orthorhombic Zn2NBr [Pna2_1, no. 33] by HISS+SOC => calculated E_g^dir 3.989 eV [lab value: band gap 3.28 eV]
triclinic Ba8ZnGa2 [P-1, no. 2], neutral V_Ga defect, relative to the pure elements, supercell of 33 atoms by hybrid DFT (HSE06) (remark: doubtful: it includes the strain energy of another functional's geometry) => E_form 1.42 eV
monoclinic SnHf2MoS8 [C2/m, no. 12], neutral Sn_Hf defect, 24-atom simulation cell by vdW-DF-cx => DOS within ~0.4 eV of E_F 0.382 states/eV per atom
ScMnSi, (100) slab, thickness ≈ 8 Å, indices referred to the ordered cell, V substituted for the outermost Mn by SOGGA => work function φ 3.95 eV